crystal & space group & case & functional & remark & result & experiment \\
\hline
NiAs-type NbS & P63/mmc & - & GFN1-xTB (tight binding) & doubtful: it relaxed to a cell whose proportions differ from the given one's by over 8% & mean density of states in a window of roughly ±0.2 eV centred on EF 2.241 states/eV per atom; mean Fermi velocity ⟨vF⟩ 1.697 10⁵ m/s & - \\
Cs2F12Mn3Sn & R-3m, no. 166 & - & PBE+U & - & formation energy from the elements -2.99 eV per atom & - \\
tetragonal lanthanum oxychloride & - & +3% biaxial strain in the (001) plane, other dimensions held & PBE & without LO-TO splitting & ω_max(Γ) 423 cm⁻¹ & - \\
KNaO3Ti & C2/c, no. 15 & +3% uniaxial strain along [010] & PBE & doubtful & electron band mass 3.99 m_e & - \\
In2Sb4Te9 & - & sheet & HSEsol & - & VBM depth below vacuum 5.15 eV & - \\
In2N5Y3 & R-3m, no. 166 & - & AM05 & - & harmonic mean of the directional hole effective masses 0.593 m_e & - \\
C8Si5Zr3 & P3m1, no. 156 & +1% uniaxial strain along [0001] & RPBE & - & electron band mass 0.86 m_e & - \\
KLi6BiO6 & R-3m & +1% uniaxial strain along [1-100] & PBE & - & strain energy 0.275 meV/atom; uniaxial normal stress (compression negative) 0.997 GPa & - \\
CdGe2O7Sn & C2, no. 5 & -0.8% biaxial strain in the (001) plane & HSE06@PBE & - & computed band gap 3.66 eV & - \\
monoclinic AlNbO4 & C2/m & -2.4% uniaxial strain along [100] & PBEsol & - & d_max from Nb to its first coordination shell 2.309 Å; avg. transverse strain εT 0.695 % & - \\
A15 Mo3Pt & - & -1.6% uniaxial strain along [111] & PBEsol & - & mean density of states in a window of roughly ±0.2 eV centred on EF 0.998 states/eV per atom; strain energy 1.778 meV/atom; uniaxial normal stress (compression negative) -2.465 GPa & - \\
Janus SSeSn & - & - & PBE+D3(BJ) & - & lattice parameter along the a axis 3.754 Å; unit cell dimension c 5.910 Å; calculated density 5.290 g/cm³; average distance from each atom to its closest neighbor 2.643 Å; minimum first-shell coordination distance d_min of Se 2.700 Å; d_max from Se to its first coordination shell 2.700 Å & - \\
Mo & Im-3m & at 4.5 GPa & PBEsol & - & atomic volume 15.1 Å³/atom & Mo (Im-3m) at ambient pressure: volume 15.58 Å³/atom (diffraction) \\
wurtzite GaSb & P63mc & - & PBE & doubtful & elastic stiffness c44 23.61 GPa; Hill-averaged Poisson ratio 0.243; empirical Vickers hardness estimate 4.203 GPa; longitudinal wave speed cL in a polycrystal 3.932 km/s; aggregate shear-wave velocity VS 2.292 km/s; Debye temperature from elastic wave velocities 243.6 K & GaSb (F-43m): longitudinal speed of sound 4.3 km/s, transverse speed of sound 2.52 km/s; GaSb (sphalerite, F-43m): Knoop hardness 4.48 GPa (varies by 0.27 GPa with indenter orientation), Debye temperature 265.5 K (from elastic constants, from elastic moduli, at 0 K); GaSb (zincblende, F-43m): Poisson's ratio 0.31 \\
B5InP2Sb4 & P3m1, no. 156 & - & r2SCAN & - & calculated density 5.454 g/cm³; average distance from each atom to its closest neighbor 2.173 Å; lattice parameter along the a axis 3.704 Å; unit cell dimension c 18.40 Å; mean first-shell distance at the P site 2.110 Å & - \\
CsCr2O6 & Fd-3m & - & PBE & - & atomic volume 13.3 Å³/atom & - \\
Nb2AsP & Imm2 & -1% biaxial strain in the (001) plane & PBE & - & strain energy 3.490 meV/atom; mean biaxial stress (tension positive) -3.334 GPa & - \\
Li2NbO6Ta & C2, no. 5 & +0.5% uniaxial strain along [001] & SevenNet-l3i5 (machine-learned potential) & - & atomic volume 12.7 Å³/atom & - \\
LiNaS & P6_3/mmc, no. 194 & - & PBEsol & doubtful & minimum optical phonon frequency ω_min at the Γ point (imaginary modes negative) 69.67 cm⁻¹ & - \\
Sc2Ti2O7 & Fd-3m & on the lattice of Yb2Ti2O7 & PBEsol & - & minimum optical phonon frequency ω_min at the Γ point (imaginary modes negative) -179.9 cm⁻¹; one-third of the trace of the high-frequency dielectric tensor 6.670; direction-averaged n(0) 2.583; birefringence n∥ − n⊥ relative to the optic axis 0.000 & - \\
C3ScZr2 & I4/mmm, no. 139 & +3% biaxial strain in the (110) plane & LDA & - & out-of-plane strain ε⊥ for the (110) orientation -1.295 % & - \\
N3NbTa2 & P3, no. 143 & - & PBEsol & doubtful: the average over energy may be far from the value at the Fermi level itself, and can even change the other way & mean density of states in a window of roughly ±0.4 eV centred on EF 0.122 states/eV per atom & - \\
GaAl2BN4 & P3m1 & - & PET-OMAD-S (machine-learned potential) & without LO-TO splitting & ω_max(Γ) 1099 cm⁻¹ & - \\
CN4Zr5 & C2/m, no. 12 & +3% biaxial strain in the (100) plane & r2SCAN & - & atomic volume 12.8 Å³/atom & - \\